DFT results

YZnSbO [P4/nmm] / DFT (r2SCAN) / E_form: -1.89 eV/atom
KFeO3 [Pm-3m], on the lattice of KOsO3 / hybrid DFT (HSE06) / near-Fermi-level density of states (DOS, window half-width ≈ 0.2 eV): 0.280 states/eV per atom / spin polarization near the Fermi level: -48.64 % / isotropic shear modulus μ (Hill approximation): 75.54 GPa / isotropic Young's modulus in the Voigt–Reuss–Hill (VRH) scheme: 175.5 GPa / elastic stiffness coefficient c11: 177.1 GPa / elastic stiffness coefficient c44: 80.99 GPa
LaCrCl₂F₄ [I4/mmm], -1% biaxial strain in the (001) plane / PBEsol+DMFT / largest screened d-shell local moment in the paramagnetic phase: 2.948 μB / instantaneous d-shell moment (maximum over sites): 3.058 μB
Ti₂MoRh [Pm3̄m] / vdW-DF-cx (remark: doubtful: it includes the strain energy of another functional's geometry) / total-energy difference E − E(ordered Fm3̄m): 1.337 meV per atom
Ba2Lu2O5 [Ima2] / MACE-MPA-0 (machine-learned potential) / bulk modulus B: 94 GPa
Co₄PdPt₃ [Cm], +2.25% shear strain between [100] and [010] / DFT (r2SCAN) / calculated E_gap: 0.00 eV
CdGaAlSe2TeS [P1] / DFT (PBEsol) / volume: 26.1 Å³ per atom
ordered Ge₁.₅Si₁.₅N₄ [R3], +3% uniaxial strain along [0001], other dimensions held / evGW@r²SCAN / calculated E_gap: 5.02 eV
CoPd3Au2Sn8 [Pm] / hybrid DFT (HSE06) / calculated E_gap: 0.00 eV
TlGaTe₂ [Ama2], on the lattice of CsGaTe2 / mBJ / CBM effective mass: 0.70 m₀
FeRhCu [P4/nmm] / DFT-LDA (remark: doubtful: it includes the strain energy of another functional's geometry) / E_form: 0.10 eV/atom
IrNi₆Cu₅ [Immm] / SevenNet-l3i5 (machine-learned potential) / isotropic shear modulus μ (Hill approximation): 60.70 GPa / isotropic Young's modulus in the Voigt–Reuss–Hill (VRH) scheme: 163.3 GPa / Voigt-Reuss-Hill Poisson ratio ν_VRH: 0.345 / polycrystalline P-wave velocity: 4.972 km/s / polycrystalline transverse sound velocity: 2.419 km/s / Debye temperature from elastic wave velocities: 358.5 K
AlB₄P₃As₂ [R3m] / PET-MAD-S 1.6 (machine-learned potential) / isotropic shear modulus μ (Hill approximation): 100.8 GPa / isotropic Young's modulus in the Voigt–Reuss–Hill (VRH) scheme: 237.1 GPa / elastic stiffness coefficient c11: 256.4 GPa / elastic stiffness coefficient c12: 39.97 GPa / elastic stiffness coefficient c13: 48.07 GPa / elastic stiffness coefficient c33: 319.6 GPa
Y₅Mo₂O₁₂ [C2/m], +3% uniaxial strain along [100] / DFT (PBEsol) / maximum local spin moment: 0.315 μB / total energy per atom referenced to zero strain: 7.809 meV per atom / axial stress under uniaxial loading (tensile positive): 6.686 GPa
Li₄CdP₂ [R3̄m] / DFT (r2SCAN) / E_form: -0.64 eV/atom
LiNbIrTl [F4̄3m], on the lattice of LiNbIrAl / HSE12 / CBM effective mass: 0.39 m₀
C6I6 [P21/c] / rVV10 / volume: 25.0 Å³ per atom [experiment: volume 25.07 Å³/atom (100 K, diffraction)]
CrMn₂Pt [Fm3̄m] / MS-PBEl (remark: doubtful) / near-Fermi-level density of states (DOS, window half-width ≈ 0.2 eV): 0.681 states/eV per atom / mean Fermi speed: 4.359 10⁵ m/s / spin polarization near the Fermi level: -15.99 % / maximum local spin moment: 3.914 μB
ordered Pt₂AuIn₀.₅Ga₀.₅ [P4/mmm] / DFT (r2SCAN) (remark: doubtful) / lattice constant c: 29.86 Å
Zn₃GeO₄ [P1] / DFT (r2SCAN) / hole effective mass mh* harmonically averaged over directions: 1.490 m₀ / median ħω of optical transitions: 6.787 eV
In6C3N2 [R-3m] / DFT (PBEsol) / volume: 16.4 Å³ per atom
Nb₅Mo [P3̄m1] / WC (remark: without LO-TO splitting) / highest phonon wavenumber at q = 0 (without LO–TO splitting): 237 1/cm
ScAlCl₆, nanosheet, +0.75% biaxial strain in its plane / DFT (PBEsol) (remark: doubtful) / hole effective mass mh* harmonically averaged over directions: 0.992 m₀
C₃HClTe₃ [P2₁/c], at 4 GPa / DSH / calculated E_gap: 1.24 eV